Simulation summary

PET-MAD-S 1.6 (machine-learned potential) run on ZnLaPS (R-3m, rhombohedral) finished: shear modulus (Hill average) = 17.54 GPa, Young's modulus (Hill average) = 47.16 GPa, elastic constant C11 = 90.67 GPa, elastic constant C12 = 45.91 GPa, elastic constant C13 = 46.95 GPa, elastic constant C33 = 44.96 GPa
DFT (PBEsol) run on Ru2PtCuCo2Si6 (Pm, monoclinic) finished: density of states within about 0.4 eV of the Fermi level = 0.465 states/eV per atom
GW (G₀W₀@r2SCAN) run on alpha-Cu2BaSe2 finished: calculated band gap = 1.11 eV [expt.: optical gap = 1.8 eV (roughly, at room temperature, by optical transmission and diffuse reflectance, on a polycrystal)]
DFT (PBEsol) run on BaSr2Zn3O6 (C2) finished: hole mass (harmonic mean over directions) = 1.877 m_e